crystal  symmetry  system  method  remark  result  lab value
Ga2SbTeSe3  Cm  -  r2SCAN  -  ρ_calc 5.276 g cm⁻³; average nearest-neighbour interatomic distance 2.519 Å; a-axis lattice constant 10.67 Å; cell length b 6.458 Å; cell parameter along the c axis 7.617 Å; conventional-cell β 131.4 degrees  -
SrClBr  P21/m  -  r2SCAN  -  low-frequency dielectric constant 6  -
Ga3InAsSb3  P3m1  -  HSE06  -  volume 29 Å³/atom  -
AlIn3As3Sb  Pmm2  -  r2SCAN0  -  volume 28 Å³/atom  -
AlB2-type scandium diboride  -  -  PET-OMat-S (machine-learned potential)  without LO-TO splitting  highest optical phonon frequency at Γ 764 cm-1  -
HgMgS2  P-4m2  -  PBEsol  -  directional harmonic mean hole mass ⟨1/mh*⟩⁻¹ 0.343 m₀; Hill shear modulus 16.69 GPa; Young's modulus (Voigt–Reuss–Hill average) 45.73 GPa; elastic tensor component C11 90.11 GPa; elastic tensor component C12 38.85 GPa  -
MnAuCuGeSe4  I-4  -  PBEsol  -  density of electronic states g(E) within roughly 0.4 eV on either side of the Fermi level 0.270 states/eV per atom; spin polarisation near the Fermi level 12.29 %; Hill shear modulus 15.62 GPa; Young's modulus (Voigt–Reuss–Hill average) 43.35 GPa; maximum zone-centre phonon frequency ω_max of the modelled cell 239.8 cm-1; maximum site-projected spin moment 4.022 μB  -
Al5InP6  P3m1  -  PBEsol  -  volume 21 Å³/atom  -
AlSc3N4  R-3m  (0001)-plane biaxial strain: -1%  TM  -  calculated Eg 0.3 eV  -
monoclinic copper germanium sulfide  -  +0.8% uniaxial strain parallel to [001]  HSE06  -  calculated Eg (direct) 1.209 eV  unstrained Cu2GeS3 (Cc): band gap = 1.59 eV (exciton photoluminescence)
Bi4Se2S  R-3m  at 3 GPa  r2SCAN+D3(BJ)  -  lowest zone-centre optic mode frequency (negative when imaginary) 31.00 cm-1  -
Ga3Rh2Ba  P6/mmm  -  SevenNet-0 (machine-learned potential)  -  elastic tensor component C44 33.91 GPa; Hill-averaged Poisson ratio 0.386; polycrystalline longitudinal elastic wave velocity vl 3.862 km/s; aggregate shear-wave velocity VS 1.667 km/s; Debye temperature from elastic wave velocities 207.3 K  -
Ca2Zn3Al  Cm  -  LDA  -  calculated Eg 0.0 eV  -
fluorite-type strontium bromide  -  -  r2SCAN  -  Hill-averaged Poisson ratio 0.338; polycrystalline longitudinal elastic wave velocity vl 3.372 km/s; aggregate shear-wave velocity VS 1.668 km/s; Debye temperature from elastic wave velocities 172.3 K  -
Cd3MgSe2Te2  Cmm2  -  r2SCAN  without LO-TO splitting  highest optical phonon frequency at Γ 271 cm-1  -
Ga2ZnAu2La  P-3m1  -  r2SCAN  -  density of electronic states g(E) within roughly 0.2 eV on either side of the Fermi level 0.438 states/eV per atom; polarization-averaged intraband plasma energy 5.052 eV; intraband plasma frequency ωp (E ∥ ab) 5.508 eV; Drude plasma energy ħω_p along the c axis 3.989 eV; product of resistivity and electron mean free path, averaged over directions 13.16 10⁻¹⁶ Ω m²; ab-plane ρ × λ 11.73 10⁻¹⁶ Ω m²  -
K2NiF4-type dicalcium silicate  I4/mmm  +0.8% uniaxial strain parallel to [110]  B3PW91  -  calculated Eg (direct) 7.227 eV  -
Sn2AuNi  P-3m1  -  r2SCAN+rVV10  -  density of electronic states g(E) within roughly 0.4 eV on either side of the Fermi level 0.423 states/eV per atom; mixing enthalpy with respect to P63/mmc AuSn and P63/mmc NiSn -30.97 meV atom⁻¹  -
MoZrN  P4/nmm  -1% uniaxial strain parallel to [110]  r2SCAN  -  a-axis lattice constant 3.204 Å; cell parameter along the c axis 7.827 Å; ρ_calc 8.317 g cm⁻³; average nearest-neighbour interatomic distance 2.221 Å; minimum distance from Mo to its nearest neighbors 2.202 Å; first-shell Mo bond distance (max.) 2.202 Å  -
GaPdLaN  P4/nmm  -  optB88-vdW  -  calculated Eg 0.0 eV  -
MgHgBe2Te4  P3m1  on the lattice of CdHgBe2Te4  GW (G₀W₀@HSE06)  -  calculated Eg 1.9 eV  -
B3As2Sb  Imm2  uniaxially strained by +3% along [010], zero transverse strain  TM  -  energy relative to the unstrained structure 11.46 meV atom⁻¹; σ (uniaxial, tension positive) 8.066 GPa  -
LaH2I  R-3m  -  LDA  -  volume 19 Å³/atom  -
Ga3La2Sc  P4/mmm  -  AM05  -  density of electronic states g(E) within roughly 0.2 eV on either side of the Fermi level 0.583 states/eV per atom  -
NbTiSi3C5  P3m1  -  SevenNet-0 (machine-learned potential)  without LO-TO splitting  highest optical phonon frequency at Γ 802 cm-1  -
Cu2ScMg  Fm-3m  (111)-plane biaxial strain: +1%  r2SCAN  -  a-axis lattice constant 6.378 Å; ρ_calc 5.028 g cm⁻³; average nearest-neighbour interatomic distance 2.729 Å; minimum distance from Cu to its nearest neighbors 2.725 Å; first-shell Cu bond distance (max.) 2.774 Å; lattice strain perpendicular to the (111) planes -0.569 %  -
HfScMg  P4/nmm  -  r2SCAN  -  ρ_calc 5.979 g cm⁻³; average nearest-neighbour interatomic distance 3.136 Å; a-axis lattice constant 3.209 Å; cell parameter along the c axis 13.36 Å; average distance from the Hf site to its 12 nearest neighbors 3.178 Å  -
ZnPd3  Pm-3m  (001)-plane biaxial strain: -0.75%  r2SCAN-L  -  volume 15 Å³/atom  -
Zn2SeTe  P3m1  -  LDA  -  directional harmonic mean hole mass ⟨1/mh*⟩⁻¹ 0.232 m₀  -
AlZn2Mn3  Cmmm  -  LDA  -  total magnetic moment per atom 1.3 Bohr magnetons per atom  -
AuY2LiO2Te2  P-4m2  -  evGW0@r2SCAN  -  calculated Eg 1.6 eV  -
Sc3GeTe2  P-3m1  -  r2SCAN+SOC  -  volume 24 Å³/atom  -